HSE06@PBE run on monoclinic ordered GaAs0.75P0.25 in No. 8 finished: calculated band gap = 1.50 eV; vs observed: GaAs0.75P0.25 (alloy, F-43m): band gap = 1.72 eV (film, photoluminescence)
PET-MAD-S 1.6 (machine-learned potential) run on Ag3Al4 in Amm2 (remark: without LO-TO splitting) finished: highest zone-center phonon frequency = 334 cm-1
DFT-PBE run on cubic AlWMoNi in No. 216 finished: density of states within about 0.2 eV of the Fermi level = 0.851 states/eV per atom, mean Fermi velocity = 3.028 10⁵ m/s
optB88-vdW run on orthorhombic HfNbTi2O8 in No. 47 finished: density of states within about 0.4 eV of the Fermi level = 0.465 states/eV per atom
PET-OMAD-S (machine-learned potential) run on hexagonal HfRu3AlN3 in No. 187 finished: formation energy = -0.31 eV/atom
PET-OMat-S (machine-learned potential) run on trigonal Hf2NbMoN4 in No. 156, biaxially strained by -0.8% in the (0001) plane finished: volume = 11.3 Å³/atom
DFT-PBEsol run on orthorhombic MnPdPtNi in No. 47, same cell size and shape as MnCoPtNi finished: net magnetic moment = 1.09 μB/atom
DFT-r2SCAN run on CoPdPAs in Pmm2 finished: density = 7.765 g/cm³, mean distance to the nearest neighbour = 2.350 Å
DFT-r2SCAN run on Re2TeMoO12 in P4mm (remark: doubtful: it includes the strain energy of another functional's geometry) finished: formation energy = -1.50 eV/atom
DFT-PBE run on orthorhombic TaIrSi2 in No. 31, biaxially strained by -1.5% in the (001) plane finished: longest distance from Si to its first shell of neighbours = 2.793 Å, strain normal to the (001) plane = 1.471 %
rev-vdW-DF2 run on MoNbSeTe3 in P3m1 finished: density = 7.253 g/cm³, mean distance to the nearest neighbour = 2.702 Å, lattice constant a = 3.548 Å, lattice constant c = 13.67 Å, mean distance from the Nb site to its 6 nearest neighbours = 2.706 Å
PW91 run on GeBi2Te4, 2D sheet, uniaxial strain ε_yy = -1.6%, y in-plane and ⊥ shortest lattice vector finished: electron affinity = 3.94 eV
DFT-PBEsol run on cubic Mn3Ga in No. 223, under uniaxial strain of +1% in the [111] direction, other dimensions fixed finished: density of states within about 0.2 eV of the Fermi level = 1.440 states/eV per atom, spin polarisation near the Fermi level = 33.84 %, largest spin moment on one atom = 0.328 μB, energy relative to the unstrained cell = 1.063 meV/atom, uniaxial stress, positive in tension = 3.295 GPa; vs observed: unstrained Mn3Ga (I4/mmm): ordered moment = 2 μB (powder, for Mn, neutron diffraction)
DFT-r2SCAN run on tetragonal MgPbO2 in No. 99 finished: hole mass (harmonic mean over directions) = 1.526 m_e
DFT-PBE run on rock-salt InN in Fm-3m finished: density = 8.258 g/cm³, mean distance to the nearest neighbour = 2.348 Å, lattice constant a = 4.697 Å, mean distance from the N site to its 6 nearest neighbours = 2.348 Å; vs observed: InN (wurtzite, P63mc): density = 6810 kg/m³ (300 K)
SevenNet-l3i5 (machine-learned potential) run on orthorhombic Hf2AlB2 in No. 65 finished: lowest optical phonon at the zone centre (negative if imaginary) = 125.2 cm⁻¹